Calculated properties

Compound & Symmetry & System & observed & Method & Remark & Result \\
\hline
Heusler Co2FeGe & Fm-3m, #225 & - & formation enthalpy -46 kJ/mol (give or take 0.022, at 298 K, by direct synthesis calorimetry) & r²SCAN+rVV10 & - & E_f -0.2 eV atom⁻¹ \\
Th3N4 & R-3m & - & formation enthalpy -309.6 kcal/mol (298 K, reaction bomb calorimetry) & SCAN & - & E_f -1.8 eV atom⁻¹ \\
Mn2ZnAs2 & P-3m1, #164 & - & - & HSE06+D3 & D3 may have made this false & computed energy gap 1.1 eV \\
gupeiite (Fe3Si) & - & - & volume 11.34 Å³/atom (diffraction) & DFT (PBE) & - & V/N 11 Å^3/atom \\
KFeO2 & Pbca, #61 & - & a = 5.6, b = 11.26, c = 15.941 Å (320 K, neutron powder diffraction, on the paper's own axes) & vdW-DF-cx & - & lattice constant a 5.520 Å; lattice parameter b 11.102 Å; unit-cell parameter c 15.869 Å \\
EuVO4 & I41/amd, #141 & - & - & DFT (r2SCAN) & - & binding energy per atom relative to free atoms 6.01 eV atom⁻¹ \\
Zn4Si2O7(OH)2·H2O & Imm2, #44 & - & volume 11.46 Å³/atom (70 K, diffraction) & vdW-DF2 & - & V/N 12 Å^3/atom \\
rutile FeF2 & P42/mnm, #136 & - & volume 12.16 Å³/atom (diffraction) & r²SCAN+D3 & D3 may have made this false & V/N 12 Å^3/atom \\
δ-YH2 & Fm-3m & - & formation enthalpy -226 kJ/mol (from hydrogen-saturated metal and H2 gas, van't Hoff plot) & PET-MAD (a learned potential that was trained on r²SCAN), at its own relaxed structure and not DFT's & - & E_f -0.8 eV atom⁻¹ \\
monoclinic Na3AlF6 & - & - & static permittivity 8.13 (cryolite) & r²SCAN+rVV10 & - & static εr 6 \\
skutterudite CoAs3 & - & on the r2SCAN structure & band gap 0.25 eV (skutterudite, approximate) & CAM-B3LYP & - & computed energy gap 2.7 eV \\
hexagonal MgB2 & - & - & - & vdW-DF2 & the same as without the splitting, since it is a metal in vdW-DF2 & frequency of the highest optical mode at Γ with LO–TO splitting 674 cm⁻¹ \\
Heusler Ni2TiIn & - & - & - & r²SCAN0 & - & Ni spin magnetic moment ms 0.28 μ_B; Ti spin magnetic moment ms 0.39 μ_B \\
PbHfO3 & Pbam, #55 & - & - & HSE06+D3 & - & single-crystal elastic constant C33 273 GPa; single-crystal elastic constant C44 80.1 GPa; single-crystal elastic constant C66 91.7 GPa \\
GaV4S8 & F-43m, #216 & - & - & DFT (r2SCAN) & - & effective isotropic shear modulus μ 50.6 GPa; isotropic Young's modulus 126 GPa; isotropic Poisson's ratio 0.242; single-crystal elastic constant C11 137 GPa; single-crystal elastic constant C12 53.2 GPa; single-crystal elastic constant C13 53.2 GPa \\
MgIn2S4 & Imma, #74 & - & - & vdW-DF3-opt2 & - & E_f -0.9 eV atom⁻¹ \\